With DFT-HSE06, we obtain for lead at the sodium position in NaTlO₂ (P6₃/mmc) (sublattice concentration 1/8) a theoretical largest gap near EF of 0.961 eV and a theoretical E_gap (HOMO-LUMO) of 0.000 eV.

Calculations on aluminum at the zinc position (site 4 of 4) in Zn₄STe₃ (Cm) (doped with 6.25% aluminum) with DFT-HSE06 yield a theoretical largest gap near EF of 1.592 eV and a theoretical E_gap (HOMO-LUMO) of 0.000 eV.

With TASK, we obtain for a neutral strontium-on-barium antisite defect in Ba₂SrV₂O₈ (R3̄m) (simulation box of 26 atoms) a theoretical largest gap near EF of 4.508 eV and a theoretical E_gap (HOMO-LUMO) of 4.508 eV.

Calculations on In₂Ga₄P₅As (R3) with RS-DDH yield a theoretical largest gap near EF of 1.507 eV and a theoretical E_gap (HOMO-LUMO) of 1.507 eV.

With DFT (LDA), we obtain for calcium tungstate (C2/c) a theoretical largest gap near EF of 4.180 eV and a theoretical E_gap (HOMO-LUMO) of 4.180 eV.

With DFT (LDA), we obtain for arsenic at the aluminum position in chalcopyrite silver aluminum telluride (sublattice concentration 1/8) a theoretical largest gap near EF of 1.075 eV and a theoretical E_gap (HOMO-LUMO) of 1.075 eV. Experimentally, undoped AgAlTe2 (chalcopyrite, I-42d) has a band gap of 2.27 eV (300 K).

Calculations on Ag substituting for Ru in FeSi-type RuSi (P213) (1 in 16) with DFT-HSE06 yield a theoretical largest gap near EF of 0.298 eV and a theoretical E_gap (HOMO-LUMO) of 0.000 eV. In experiments on undoped RuSi (P213), the band gap is 0.26 eV (electrical transport).

With DFT-PBEsol, we obtain for chlorine at the sulfur position (site 5 of 5) in HgZn₅S₅Se (P3m1) (sublattice concentration 1/20) a theoretical largest gap near EF of 0.620 eV and a theoretical E_gap (HOMO-LUMO) of 0.000 eV.

Calculations on copper metasilicate (Pmma) with HSE03 (remark: not the ground state; doubtful) yield a theoretical largest gap near EF of 3.471 eV. Experimentally, CuSiO3 (dehydrated dioptase, R-3) has a band gap of 3.52 eV (powder, 300 K, UV-VIS reflectance).

Calculations on boron at the silicon position (site 11 of 11) in Ge₅Si₁₁ (Cm) (sublattice concentration 1/22) with DFT-HSE06 (remark: doubtful: the cell isn't fully relaxed) yield a theoretical largest gap near EF of 0.854 eV and a theoretical E_gap (HOMO-LUMO) of 0.000 eV.

With DFT-HSE06, we obtain for LaCuOTe (P4/nmm) a theoretical largest gap near EF of 2.248 eV and a theoretical E_gap (HOMO-LUMO) of 2.248 eV. In experiments on it, the band gap is 2.31 eV (P4/nmm, 298 K, bulk).

With DFT-HSE06, we obtain for BaSr2Sc2O6 (I4/mmm) a theoretical largest gap near EF of 3.363 eV and a theoretical E_gap (HOMO-LUMO) of 3.363 eV.

With B3PW91, we obtain for In7AlN8 (P3m1) a theoretical largest gap near EF of 1.296 eV and a theoretical E_gap (HOMO-LUMO) of 1.296 eV.

Calculations on Mg₁₂CSe₁₁ (Cc) (intermediate pair configuration) with DFT-HSE06 (remark: doubtful) yield a theoretical largest gap near EF of 1.964 eV.

Calculations on tin at the vanadium position in trirutile Ta₂VO₆ (sublattice concentration 1/4) with SCAN0 (remark: not the ground state) yield a theoretical largest gap near EF of 1.847 eV, a theoretical E_gap (HOMO-LUMO) of 1.847 eV, a net spin magnetic moment per cell of 9 μ_B and a largest local spin magnetic moment μ_spin of 2.608 μ_B.

Calculations on Si substituting for Sn in ZnSnGe2O7 (C2) (1 in 4) with HISS yield a theoretical largest gap near EF of 5.490 eV and a theoretical E_gap (HOMO-LUMO) of 5.490 eV.

Calculations on indium at the aluminum position (site 2 of 3) in Ga₅Al₃N₇P (Cm) (sublattice concentration 1/6) with DD-PBE0 yield a theoretical largest gap near EF of 1.064 eV and a theoretical E_gap (HOMO-LUMO) of 1.064 eV.

With DFT-r2SCAN, we obtain for indium at the aluminum position (next to 2 P and 2 Sb) in Ga₆Al₂P₇Sb (P1) (sublattice concentration 1/4) a theoretical largest gap near EF of 0.833 eV and a theoretical E_gap (HOMO-LUMO) of 0.833 eV.

Calculations on a neutral tellurium-on-zinc antisite defect in zinc telluride (P3̄m1) (simulation box of 36 atoms) with HSE06+D3(BJ) yield a theoretical largest gap near EF of 1.610 eV and a theoretical E_gap (HOMO-LUMO) of 1.610 eV. As measured, undoped ZnTe (F-43m) has a band gap of 2.2 eV (approximate).

Calculations on a neutral zinc vacancy (next to 2 Se and 2 Te) in HgZn₃SeTe₃ (Amm2) (simulation box of 32 atoms) with DFT-HSE06 yield a theoretical largest gap near EF of 1.413 eV and a theoretical E_gap (HOMO-LUMO) of 0.000 eV.

Calculations on scandium at the copper position (site 1 of 2) in kesterite-type CZTSe (sublattice concentration 1/10) with DFT-r2SCAN yield a theoretical largest gap near EF of 0.264 eV and a theoretical E_gap (HOMO-LUMO) of 0.000 eV. In the lab, undoped Cu2ZnSnSe4 (tetragonal, I-4) shows a band gap of 1.0 eV.

Calculations on mercury at the gallium position (site 2 of 2) in In₃Ga₂P₄As (Cm) (sublattice concentration 1/6) with DFT-HSE06 yield a theoretical largest gap near EF of 1.315 eV and a theoretical E_gap (HOMO-LUMO) of 0.000 eV.

With GW (G0W0@PBEsol), we obtain for Ge substituting for Si in SnHfSi2O7 (C2) (16.7% Ge) a theoretical largest gap near EF of 4.573 eV and a theoretical E_gap (HOMO-LUMO) of 4.573 eV.

Calculations on a neutral tellurium-on-selenium antisite defect in K₃NbSe₂Te₂ (Fmm2) (simulation box of 32 atoms) with AM05 yield a theoretical largest gap near EF of 1.231 eV and a theoretical E_gap (HOMO-LUMO) of 1.231 eV.

Calculations on a neutral magnesium vacancy (next to 1 As and 3 P) in CaMg₂PAs (P3m1) (simulation box of 30 atoms) with DFT-r2SCAN yield a theoretical largest gap near EF of 1.790 eV and a theoretical E_gap (HOMO-LUMO) of 0.000 eV.

With DFT-HSE06, we obtain for chlorine at the oxygen position (2-fold site) in MgVO₃ (Cmcm) (sublattice concentration 1/18) a theoretical largest gap near EF of 3.276 eV, a theoretical E_gap (HOMO-LUMO) of 3.276 eV, a net spin magnetic moment per cell of 7 μ_B and a largest local spin magnetic moment μ_spin of 1.569 μ_B.

Calculations on ScAlN₂ (P2/m) with AM05 yield a theoretical largest gap near EF of 0.644 eV and a theoretical E_gap (HOMO-LUMO) of 0.644 eV.

With WC, we obtain for Al₂B₃N₅ (I4̄m2) a theoretical largest gap near EF of 2.418 eV and a theoretical E_gap (HOMO-LUMO) of 2.418 eV.

Calculations on a neutral aluminum vacancy in TiAl₂Cl₈ (C2/c) (simulation box of 44 atoms) with r2SCAN+D3(BJ)-ATM yield a theoretical largest gap near EF of 1.592 eV and a theoretical E_gap (HOMO-LUMO) of 0.089 eV.

With DFT-HSE06, we obtain for calcium at the magnesium position (4-fold site) in Mg₂Zn₄S₅Te (P3) (sublattice concentration 1/6) a theoretical largest gap near EF of 3.317 eV and a theoretical E_gap (HOMO-LUMO) of 3.317 eV.

Calculations on MgHOF (Pnma) with SCAN yield a theoretical largest gap near EF of 5.650 eV and a theoretical E_gap (HOMO-LUMO) of 5.650 eV.

Calculations on CsRbNa₂Se₂ (P4mm) with DFT-PBEsol yield a theoretical largest gap near EF of 1.971 eV and a theoretical E_gap (HOMO-LUMO) of 1.971 eV.